Calculated properties

Within DFT (PBE), AuPt2 [Fd-3m, cubic] is found to have a formation energy of 0.20 eV per atom.
Within r2SCAN meta-GGA, CdMgK4O4 [C2, monoclinic] is found to have a density of 3.27 g/cm³ and a cohesive energy of 3.34 eV/atom.
Nb5Ti5Ge6 [P-6, hexagonal] was studied in DFT (PBEsol), where its magnetic moment equals 0.00 μB per atom.
Within r2SCAN meta-GGA, full-Heusler SnNi2Lu is found to have a volume of 15.9 Å³ per atom. When it is measured, the volume is 15.97 Å³/atom (diffraction).
Within r2SCAN meta-GGA, IrMnTiSi [F-43m, cubic] is found to have a density of 10.55 g/cm³ and a cohesive energy of 5.66 eV/atom.
Within r2SCAN+rVV10, K2Se2S [Cmc21, orthorhombic] is found to have a formation energy of -0.93 eV per atom.
Pd3Ba2Ge [R-3m, rhombohedral] was studied in r2SCAN meta-GGA, where its density equals 8.36 g/cm³, its energy above competing phases equals 146 meV/atom, its cohesive energy equals 3.96 eV/atom and its states at Fermi level equals 0.64 per eV per atom.
Within r2SCAN meta-GGA, CeNiSn [Pnma] is found to have a density of 8.13 g/cm³, a cohesive energy of 4.59 eV/atom and a states at Fermi level of 1.072 per eV per atom.
BC2N [R3m, rhombohedral] was studied in r2SCAN meta-GGA, where its magnetic moment equals 0.00 μB per atom.
Within VASP (PBEsol with hybrid band edges), Ga-doped GeSi (30% Si, [Ga] = 10^20.35 cm⁻³) grown at 900 °C is found to have a log10 of the holes per cm³ of 20.35 and an acceptor level of 0.0186 eV.
SnNbZr [I4/mmm, tetragonal] was studied in r2SCAN meta-GGA, where its density equals 7.89 g/cm³, its cohesive energy equals 5.59 eV/atom and its states at Fermi level equals 0.502 per eV per atom.
Within our DFT code (PBEsol), GaN: GaN with 3 Be and 2 H added, and 3 Ga removed, in charge state −1, structure f7695b is found to have an energy from the start of -1.43 eV.
NaAs4O6Cl [Cm, monoclinic] was studied in vdW-DF3-opt2, where its magnetic moment equals 0.00 μB per atom.
a LaSrSe3(1 0 0) slab [P21/c, monoclinic] was studied in r2SCAN+rVV10, where its surface energy equals 0.50 J/m².
Within DFT (PBE), cubic barium disilicide is found to have a formation energy of -0.37 eV per atom. Experimentally, BaSi2 (Pnma) has a formation enthalpy of -140 kJ/mol (powder, Knudsen effusion vapour pressures).
PtPd3Se [Cmcm, orthorhombic] was studied in r2SCAN meta-GGA, where its volume equals 17.5 Å³ per atom.